Q: What does PBE give for BaGe6N8 (space group Imm2) (remark: doubtful: it includes the strain energy of another functional's geometry)?
A: The formation enthalpy is -0.18 eV/atom.

Q: What does LDA give for GeYSbS4 (space group I-4m2)?
A: The formation enthalpy is -0.93 eV/atom.

Task: estimate the PBE+D4 result for In3SrNaP4 (space group P-43m).
Answer: formation enthalpy -0.27 eV/atom

Q: What does PBEsol give for A15 PtNb3?
A: The formation enthalpy is -0.43 eV/atom.

Task: estimate the PBEsol result for Ca2Si2AsP2Br3 (space group Cm).
Answer: formation enthalpy -0.71 eV/atom

Q: What does PBEsol give for Nb4Ta2AsP5 (space group Imm2)?
A: The formation enthalpy is -1.01 eV/atom.

Q: What does PBEsol give for YSi2NbO8 (space group I-4m2) (remark: doubtful)?
A: The formation enthalpy is -3.02 eV/atom.

Task: estimate the PET-OMat-S (machine-learned potential) result for Pd7Pt7Li2 (space group Cm).
Answer: formation enthalpy -0.23 eV/atom

Q: What does PBE give for Hg3SSeTe (space group P3m1)?
A: The formation enthalpy is -0.18 eV/atom.

Task: estimate the r2SCAN+D3(BJ) result for layered perovskite Ti3La2Na2O10.
Answer: formation enthalpy -3.33 eV/atom

Q: What does PBE give for Co3Sm2C6 (space group Cmmm)?
A: The formation enthalpy is 0.17 eV/atom.

Task: estimate the PBE+U result for MnLi4F8 (space group P2).
Answer: formation enthalpy -2.94 eV/atom

Task: estimate the PBEsol result for Na2TaNbO6 (space group R-3).
Answer: formation enthalpy -2.64 eV/atom

Q: What does PBE give for Cd3BN3 (space group P4/mmm) (remark: doubtful: it includes the strain energy of another functional's geometry)?
A: The formation enthalpy is 0.23 eV/atom.

Q: What does rev-vdW-DF2 give for PbSi4CGe4 (space group R3m)?
A: The formation enthalpy is 0.39 eV/atom.

Q: What does rev-vdW-DF2 give for GeSc4Te7 (space group P-3m1)?
A: The formation enthalpy is -1.00 eV/atom.

Q: What does PBEsol give for Al2InGaO6 (space group P-3m1) (remark: doubtful: it includes the strain energy of another functional's geometry)?
A: The formation enthalpy is -2.48 eV/atom.

Q: What does WC give for MoVTiSi6 (space group P2)?
A: The formation enthalpy is -0.59 eV/atom.

Task: estimate the PW91 result for SrMgF4 (space group Cmc21) (remark: doubtful: it includes the strain energy of another functional's geometry).
Answer: formation enthalpy -3.80 eV/atom

Q: What does r2SCAN give for SnCdHgSe3 (space group P3m1)?
A: The formation enthalpy is -0.37 eV/atom.

Q: What does MS2 give for ordered ReS1.5Se0.5 (space group P3m1) (remark: doubtful: it includes the strain energy of another functional's geometry)?
A: The formation enthalpy is -0.18 eV/atom.

Task: estimate the r2SCAN result for NbWVO6 (space group Cm) (remark: doubtful: it includes the strain energy of another functional's geometry).
Answer: formation enthalpy -2.46 eV/atom

Task: estimate the PBE result for ordered SnHf0.5Ti0.5O3 (space group I4mm) (remark: doubtful: it includes the strain energy of another functional's geometry).
Answer: formation enthalpy -2.32 eV/atom

Q: What does PBE give for InMgLi2 (space group Fm-3m)?
A: The formation enthalpy is -0.24 eV/atom.

Q: What does PBEsol give for V3GeS4O (space group P-6m2) (remark: doubtful: it includes the strain energy of another functional's geometry)?
A: The formation enthalpy is -0.60 eV/atom.

Task: estimate the PET-OMat-S (machine-learned potential) result for Ge2Bi2Te5 (space group Cm).
Answer: formation enthalpy -0.11 eV/atom
In the lab, Ge2Bi2Te5 (P-3m1) shows a formation enthalpy of -210 kJ/mol (powder, 298 K, EMF of concentration cells).

Task: estimate the PBEsol result for Ni2YLaS6 (space group P4/mmm) (remark: doubtful: it includes the strain energy of another functional's geometry).
Answer: formation enthalpy -1.12 eV/atom

Q: What does LDA give for La3Ti2N3O4 (space group I-4m2)?
A: The formation enthalpy is -2.85 eV/atom.

Q: What does PBE give for MoTi2VSi8 (space group P4/mmm) (remark: doubtful: it includes the strain energy of another functional's geometry)?
A: The formation enthalpy is -0.39 eV/atom.

Task: estimate the PET-OMat-S (machine-learned potential) result for SrGe2 (strontium digermanide) (space group P-3m1).
Answer: formation enthalpy -0.51 eV/atom

Q: What does PBE give for TaZrNbS6 (space group P3m1)?
A: The formation enthalpy is -0.84 eV/atom.

Task: estimate the PBEsol result for Mg3SSe2 (space group Imm2).
Answer: formation enthalpy -1.28 eV/atom